vdW-DF-cx predicts that Heusler SnHfRu2 (Fm-3m) has a V/N of 16.2 Å3/atom.

vdW-DF3-opt2 gives gamma'-molybdenum monocarbide (P63/mmc) a V/N of 10.4 Å3/atom.

RPBE gives MgEu9B20O41S2 (P63/m) (remark: it relaxed far from the starting structure) a spin moment at the Eu site of 6.37 μB.

DFT-PBE predicts that orthorhombic calcium silicon nitride has a V/N of 12.3 Å3/atom. When CaSiN2 (Pbca) is measured, the volume is 12.11 Å³/atom (150 K, diffraction).

vdW-DF2 predicts that lead fluorobromide (P4/nmm) has an elastic stiffness constant C33 of 28.7 GPa, an elastic stiffness constant C44 of 14.6 GPa and an elastic stiffness constant C66 of 22.4 GPa.

optB86b-vdW gives tantalum pentachloride (C2/m) a formation energy from the elements of -1.56 eV/atom. As measured, it has a formation enthalpy of -859 kJ/mol (monoclinic, 298 K).

vdW-DF-cx predicts that aluminum iodide (P21/c) has a V/N of 40.3 Å3/atom. Experiment gives it a volume of 41.17 Å³/atom (diffraction).

B3LYP predicts that pyrite-type rhodium diselenide has a formation energy from the elements of -0.40 eV/atom.

PBE+D3 gives full-Heusler Ni2HfSn (Fm-3m) a vL of 4.55 km s⁻¹, a transverse sound velocity of 2.17 km s⁻¹ and a Debye characteristic temperature of 290 K. As measured, it has a Debye temperature of 280 K (calorimetric, low-temperature specific heat).

DFT (LDA) predicts that beta-tungsten oxide (W10O29) has a spin moment at the W site of 0.00 μB.

r²SCAN+rVV10 predicts that smithsonite (ZnCO3) (R-3c) has a formation energy from the elements of -1.62 eV/atom. In the lab, it shows a formation enthalpy of -194.2 kcal/mol (precipitated).

PET-OMATPES (a learned potential that was trained on r²SCAN), at its own relaxed structure and not DFT's gives mercuric chloride (Pnma) a formation energy from the elements of -0.76 eV/atom. As measured, it has a formation enthalpy of -0.7946 eV/atom (298 K).

optB86b-vdW predicts that neodymium hexaboride (Pm-3m) has an elastic stiffness constant C33 of 466 GPa, an elastic stiffness constant C44 of 65.3 GPa and an elastic stiffness constant C66 of 65.3 GPa. In experiments on it, the C44 is 59 GPa (single crystal, 200 K, ultrasonic).

revTPSS gives Mo2S3 (P21/m) a net magnetic moment μ of 0.00 μB per atom.

revPBE predicts that lacunar spinel V4AlS8 (F-43m) has a V/N of 18.1 Å3/atom.

hybrid DFT (HSE06) predicts that C40 tantalum disilicide has a cell length a of 4.786 Å and a c of 6.513 Å. Measurements on it find a = 4.773, c = 6.552 Å (CrSi2 type).